Task: estimate the DFT-PBEsol result for Fe₂CoNiB₄ (Pm) (+1.2% shear strain between [100] and [010]).
Answer: D(E) averaged from about 0.2 eV below to about 0.2 eV above EF 0.525 states/eV per atom, degree of spin polarisation around EF -59.69 %, largest local spin magnetic moment μ_spin 0.709 μB, total energy per atom referenced to zero strain 0.710 meV/atom and shear stress 2.472 GPa

Task: estimate the DFT-r2SCAN result for Ta₂NbP₃ (P-62m).
Answer: ΔHf -0.5 eV per atom

Q: What does DFT-PBEsol give for SrCo₂P₂ (I4/mmm) (+1.6% uniaxial strain along [001])?
A: The D(E) averaged from about 0.2 eV below to about 0.2 eV above EF is 0.781 states/eV per atom, the degree of spin polarisation around EF is 27.83 %, the largest local spin magnetic moment μ_spin is 0.256 μB and the total energy per atom referenced to zero strain is 0.930 meV/atom.

Q: What does DFT (LDA) give for GaInAsSb (R3m) (+3% uniaxial strain along [0001])?
A: The total energy per atom referenced to zero strain is 7.426 meV/atom and the stress along the uniaxial loading direction (positive for tension) is 2.923 GPa.

Task: estimate the DFT (LDA) result for Ti₂VCu₃ (P3m1) (on the lattice of Ti2TaCu3).
Answer: D(E) averaged from about 0.2 eV below to about 0.2 eV above EF 1.131 states/eV per atom

Q: What does DFT-PBEsol give for ordered Hf₀.₂₅Zr₀.₇₅O₂ (Cmmm) (remark: doubtful)?
A: The average electron effective mass is 0.82 m0.

Task: estimate the DFT-PBE result for TaWN2 (Pmm2) (remark: doubtful: it includes the strain energy of another functional's geometry).
Answer: ΔHf -0.6 eV per atom

Task: estimate the MS2 result for LiMn₄O₈ (R-3m) (remark: doubtful: it includes the strain energy of another functional's geometry).
Answer: ΔHf -2.0 eV per atom

Task: estimate the DFT (LDA) result for GeSb2Te4 (R-3m) (-1.5% uniaxial strain along [1-100]).
Answer: volume 29 Å³/atom

Q: What does DFT-r2SCAN give for ordered Sn₀.₂₅Ge₀.₇₅ (P6₃mc) (-1.5% uniaxial strain along [0001])?
A: The average transverse strain is 0.259 %.

Task: estimate the optB88-vdW result for AuIn₃ (Pm-3n) (on the lattice of AuTl3).
Answer: D(E) averaged from about 0.2 eV below to about 0.2 eV above EF 0.392 states/eV per atom

Q: What does PBE+U give for Rb₂Co₃MnF₁₂ (R-3m)?
A: The net spin moment is 0.3 Bohr magnetons per atom.

Q: What does DFT (LDA) give for hcp lanthanum metal?
A: The volume is 35 Å³/atom.
In the lab, La (Fm-3m) shows a volume of 37.13 Å³/atom (diffraction).

Q: What does DFT-PBEsol give for hcp copper (at 9 GPa)?
A: The unit cell dimension a is 2.483 Å, the unit-cell parameter c is 4.055 Å, the ρ is 9.748 g/cm3, the nearest-neighbor distance averaged over all atoms is 2.483 Å, the d_min(Cu–first shell) is 2.483 Å and the maximum first-shell Cu–neighbour separation r_max is 2.483 Å.
As measured, Cu (fcc, Fm-3m) at ambient pressure has a density of 8.9 g/cm³ (298 K).

Q: What does DFT (LDA) give for LaTi3Si4 (Pm) (-3.6% biaxial strain in the (010) plane)?
A: The D(E) averaged from about 0.2 eV below to about 0.2 eV above EF is 0.597 states/eV per atom, the total energy per atom referenced to zero strain is 29.64 meV/atom and the average in-plane stress (tensile positive) is -7.933 GPa.

Task: estimate the DFT (LDA) result for Cd₂Sb₂Te₅ (P-3m1) (+2.25% uniaxial strain along [11-20], other dimensions held).
Answer: total energy per atom referenced to zero strain 3.681 meV/atom and stress along the uniaxial loading direction (positive for tension) 1.835 GPa